First-principles data

In the lab, AgGaS2 (I-42d) shows a volume of 21.30 Å³/atom (diffraction). Calculations on chalcopyrite AgGaS2 [I-42d] with DFT (PBEsol) yield a volume of 21.2 Å^3/atom.